InGaAlP3 in Cm by PBEsol → bulk modulus B 79 GPa
Ga7As4Sb3 in R3, S incorporated on the As sublattice (S_As) (site 2 of 2), substituted fraction x = 1/8 by PBE (remark: doubtful) → energy of substitution -0.12 eV
SnGe2Si11C2 in Cm by PBEsol → density of electronic states g(E) within roughly 0.4 eV on either side of the Fermi level 0.169 states/eV per atom, alloy formation enthalpy from the Cm parent compounds Ge3Si11C2 and Sn3Si11C2 21.59 meV/atom
TiTaSi2 in P-6m2, (11-20) surface, 4.4 Å thick film by PBEsol → E_vac − EF 3.59 eV
ZrGeO4 in Pmn2_1, Bi incorporated on the Zr sublattice (Bi_Zr), substituted fraction x = 1/4 by r²SCAN → theoretical highest occupied to lowest unoccupied eigenvalue gap 0.000 eV
zinc-blende CdTe, (110) surface, 9.3 Å thick film by PET-OMAD-S (machine-learned potential) → E_surf 0.25 J/m^2
Ga2TeSe in P3m1, sheet, 2 layers by PBE+D3(BJ) → average nearest-neighbor distance 2.514 Å, thickness between the outermost atoms 12.98 Å, avg. interlayer spacing 8.082 Å
ordered Ge2.5Si0.5C in R3m, B incorporated on the Si sublattice (B_Si), substituted fraction x = 1/4 by PBE → density of electronic states g(E) within roughly 0.4 eV on either side of the Fermi level 0.090 states/eV per atom
Zn6Se3TeS2 in P2 by MACE-MPA-0 (machine-learned potential) → modulus of rigidity (Hill average) 27.28 GPa, Hill Young's modulus EH 71.17 GPa, maximum phonon frequency at Γ (simulation cell) 254.5 1/cm, alloy formation enthalpy from the P2 parent compounds Zn2SeTe and Zn2SeS 12.85 meV/atom, ν_VRH 0.304, vL (polycrystal) 4.267 km s⁻¹
Ag6InSn in P4/mmm by r²SCAN → density of electronic states g(E) within roughly 0.4 eV on either side of the Fermi level 0.293 states/eV per atom
orthorhombic Bi2Se3, (001) surface, 5.7 Å thick film by HSE06@PBE → theoretical min. direct gap 1.437 eV; vs experiment: bulk Bi2Se3 (tetradymite, R-3m): band gap 0.27 eV (298 K)
Ga8Se5S3 in Cm, neutral Se vacancy (site 1 of 5), 32-atom cell, from the pure elements by MACE-MPA-0 (machine-learned potential) (remark: doubtful: it includes the strain energy of another functional's geometry) → ΔEf 2.56 eV
ordered GaTe0.25Se0.75, isolated sheet by HSE06@PBE (remark: doubtful) → electron affinity χ 3.55 eV
3R-MoSe2, isolated sheet, 1L by r2SCAN+D3(BJ) → reciprocal of the direction-averaged inverse hole effective mass 0.601 m₀
ReWS3Se in P3m1 by LAK (remark: doubtful: the average over energy may be far from the value at the Fermi level itself, and can even change the other way) → density of electronic states g(E) within roughly 0.4 eV on either side of the Fermi level 0.250 states/eV per atom
Ta3Nb4VC6N2 in Cm by MACE-MPA-0 (machine-learned potential) → modulus of rigidity (Hill average) 84.03 GPa, Hill Young's modulus EH 230.2 GPa, maximum phonon frequency at Γ (simulation cell) 539.6 1/cm, alloy formation enthalpy from the Cm parent compounds Ta3Nb4VN8 and Ta3Nb4VC8 29.64 meV/atom, ν_VRH 0.370, vL (polycrystal) 6.451 km s⁻¹
Ti4Al2CN in P-3m1, (10-10) surface, 13.0 Å thick film by LDA → density of electronic states g(E) within roughly 0.2 eV on either side of the Fermi level 0.650 states/eV per atom
TiCuAl in P3m1, (11-20) surface, 4.2 Å thick film by EAM (force field) → E_surf 1.47 J/m^2
zinc-blende ZnSe, (110) surface, 5.9 Å thick film by LDA → IP 5.80 eV; vs experiment: ionisation energy 6.82 eV ((110) face, photothreshold)
BaSi6N8O in Imm2, neutral Si vacancy (next to 4 N), 32-atom cell by PBEsol → net spin magnetic moment per cell 4 Bohr magnetons
BaPbHf2O6 in P4/mmm by r²SCAN → theoretical band-gap energy 3.95 eV
ZrO2 in P4_2/nmc, (100) surface, 9.1 Å thick film by MACE-MPA-0 (machine-learned potential) → E_surf 1.26 J/m^2; vs experiment: ZrO2 (tetragonal, P42/nmc): mean surface energy 0.9 J/m² (nanostructure, surface enthalpy, nanocrystalline samples, area from XRD crystallite size, oxide melt solution calorimetry)
CdH2 in Fm-3m, (111) surface, 8.8 Å thick film by r²SCAN → film thickness (nucleus to nucleus) 7.569 Å, smallest interatomic separation 2.185 Å
AuCuSn8 in C222, (100) surface, 6.4 Å thick film by WC (remark: doubtful: it includes the strain energy of another functional's geometry) → E_surf 0.63 J/m^2
SiGe in R-3m, (10-10) surface, 4.6 Å film, hydrogen-capped by HSE06@PBE → IP 5.52 eV
ordered Al0.75Ga0.25N in Pm-3m, Sn incorporated on the Ga sublattice (Sn_Ga), substituted fraction x = 1/4 by LDA → theoretical largest spacing between adjacent energy levels near the Fermi level 1.178 eV, theoretical highest occupied to lowest unoccupied eigenvalue gap 0.000 eV; vs experiment: Al0.75Ga0.25N (alloy, wurtzite, P63mc): band gap 5.25 eV (film, 300 K, deep-UV photoluminescence)
Al5InTe3Se3, isolated sheet by r²SCAN → formation enthalpy -0.61 eV/atom
ordered Hf0.75Zr0.25O2 in P-4m2, neutral vacancy on the O sublattice (V_O) (site 2 of 4), 48-atom simulation cell by PBEsol → largest host-atom relaxation distance 0.092 Å
Ge2As2Te5 in P-3m1, neutral vacancy on the Te sublattice (V_Te) (next to 3 As), 36-atom supercell, referenced to the pure elements by PW91 (remark: doubtful: it includes the strain energy of another functional's geometry) → ΔEf 1.49 eV
PbTi3 in P6_3/mmc, (0001) surface, 9.4 Å thick film by PBE → density of electronic states g(E) within roughly 0.2 eV on either side of the Fermi level 1.512 states/eV per atom
KNa3In2Al2 in P-4m2, Sn incorporated on the In sublattice (Sn_In) (site 2 of 2), substituted fraction x = 1/8 by PBE+D3 → energy of substitution 0.14 eV
TiN in P6_3/mmc, (10-10) surface, 5.0 Å thick film by PBEsol → density of electronic states g(E) within roughly 0.2 eV on either side of the Fermi level 0.390 states/eV per atom